Simulation summary

Compound & Symmetry & Case & Method & Remark & Static permittivity & measured \\
\hline
monoclinic Y₃Li₂NaS₆ & C2/m & - & DFT (PBEsol) & - & 18 & - \\
trigonal GaInScN₃ & P3m1 & - & DFT (PBEsol) & - & 47 & - \\
tetragonal WMoBa₂O₈ & I4̄ & - & DFT (PBEsol) & - & 10 & - \\
rhombohedral InScY₂N₄ & R3̄m & - & DFT (PBEsol) & - & 52 & - \\
PbCdSe2 & R-3m & - & DFT (PBEsol) & doubtful & 65 & - \\
rhombohedral Ga₃Sr₃Si₂GeH₃ & R3 & - & DFT (PBEsol) & doubtful & 22 & - \\
B2PN & Cm & - & DFT (PBEsol) & doubtful & 10 & - \\
tetragonal Al₄AsP₃ & P4̄m2 & - & DFT (PBEsol) & - & 11 & - \\
cubic Sr₄Se₃S & Pm3̄m & - & DFT (PBEsol) & - & 12 & - \\
cubic Cs₄H₃F & Pm3̄m & - & DFT (PBEsol) & - & 11 & - \\
layered CoLiO₂ & R3̄m & - & DFT (PBEsol) & doubtful & 16 & - \\
zinc-blende BP & F-43m & -3% biaxial strain in the (001) plane & DFT (PBEsol) & - & 10 & unstrained BP (F-43m): static permittivity 11 \\
cubic Li₈TeS₃ & Pm3̄m & - & DFT (PBEsol) & - & 8 & - \\
tetragonal GaYN₂ & P4̄m2 & - & DFT (PBEsol) & - & 13 & - \\
trigonal MgPb₂S₃ & P3̄m1 & - & DFT (PBEsol) & doubtful & 56 & - \\
rhombohedral MgSiS₃ & R3̄ & - & DFT (PBEsol) & - & 14 & - \\